Simulation summary

formula; space group; case; method; remark; result; lab value
lithia; No. 62; +1% axial strain in the [010] direction; r²SCAN; -; "longest distance from O to its first shell of neighbours 2.080 Å; mean transverse strain -0.127 %"; -
lanthanum indium iron oxide (La₂InFeO₆); No. 148; -; PBEsol; not the ground state; magnetic moment 0.5 μB/atom; -
MgPb₃S₂Se₂; No. 25; -; r²SCAN; -; lowest optical phonon at the zone centre (negative if imaginary) -52.80 cm⁻¹; -
3C-silicon carbide; -; [110], [001] shear strain component = +2.25%; LDA; -; "mean electronic relative permittivity 6.972; long-wavelength refractive index (mean over directions) 2.640"; "unstrained SiC (F-43m): electronic permittivity 6.52; unstrained SiC (β, F-43m): refractive index 2.6446 (at 616 nm)"
Y2Ru3Cu; R-3m; -; HSE06; doubtful: it includes the strain energy of another functional's geometry; formation energy -0.3 eV/atom; -
V4WRu; Cmmm; -; HSE06; -; bulk modulus 258 GPa; -
Sc-Ir-Cu compound Sc₂IrCu; No. 71; -; PBEsol; -; calculated band gap 0.0 eV; -
hafnium molybdenum nitride (HfMo₃N₄); No. 139; -; PBEsol; -; calculated band gap 0.0 eV; -
tetragonal barium peroxide; -; +1.5% axial strain in the [001] direction; r²SCAN; -; static dielectric constant 14; unstrained BaO2 (I4/mmm): static permittivity 10.7 (298 K, at 2 MHz)
In₄PSb₃; No. 8; constrained to the In₄As₃P lattice; r²SCAN; -; "mean distance to the nearest neighbour 2.587 Å; mean distance from the Sb site to its 4 nearest neighbours 2.692 Å"; -
B19 MoRh; -; -; vdW-DF3-opt1; -; formation energy -0.2 eV/atom; -
NPPt; No. 198; -; MACE-MPA-0 (machine-learned potential); -; volume 13 Å³/atom; -
NiAs-type scandium monotelluride; -; -2% axial strain in the [1-100] direction; r²SCAN; -; volume 25 Å³/atom; -
Ge₂SSeSn₂Te₂; No. 6; -; GW (G₀W₀@r²SCAN); -; calculated band gap 0.8 eV; -
Al7AsSb6; R3m; -; PET-MAD-S 1.6 (machine-learned potential); -; "lowest optical phonon at the zone centre (negative if imaginary) 29.83 cm⁻¹; mean lattice thermal conductivity at 300 K 29.31 W/(m K); lattice thermal conductivity across the c axis at 300 K 30.68 W/(m K); lattice thermal conductivity along the c axis at 300 K 26.56 W/(m K); mean lattice thermal conductivity at 300 K with a single isotope of each element 29.86 W/(m K)"; -
Rh-Ni-Al-In compound Rh₄Ni₂AlIn₅; No. 139; -; MACE-MPA-0 (machine-learned potential); without LO-TO splitting; highest zone-center phonon 230 cm-1; -
Al₃As₂Sb; No. 156; +1% isotropic strain within the (0001) plane; MS2; -; volume 25 Å³/atom; -
Ir-In compound IrIn₆; No. 123; -1% isotropic strain within the (001) plane; HSE06; -; "density of states within about 0.2 eV of the Fermi level 0.425 states/eV per atom; energy relative to the unstrained cell 1.638 meV/atom; mean in-plane stress, positive in tension -1.001 GPa"; -
In3GaPSb3; Pm; -; PBEsol; -; calculated band gap 0.0 eV; -
Cu-Ir-Ga compound CuIrGa₂; No. 225; constrained to the LiIrGa₂ lattice; PBEsol; -; "mean distance to the nearest neighbour 2.605 Å; mean distance from the Cu site to its 8 nearest neighbours 2.605 Å"; -
yttrium copper arsenide (YCu₃As₂); No. 164; -; HSE06; -; bulk modulus 100 GPa; -
barium lutetium sulfide (Ba₃Lu₂S₆); No. 139; -; HSE06; doubtful: it includes the strain energy of another functional's geometry; formation energy -2.3 eV/atom; -
zinc gallium nitride (Zn₃GaN₄); No. 215; -; HSE06; -; bulk modulus 147 GPa; -
W-Mo-Al compound W₅MoAl₂; No. 115; -; HSE06; -; density of states within about 0.2 eV of the Fermi level 0.343 states/eV per atom; -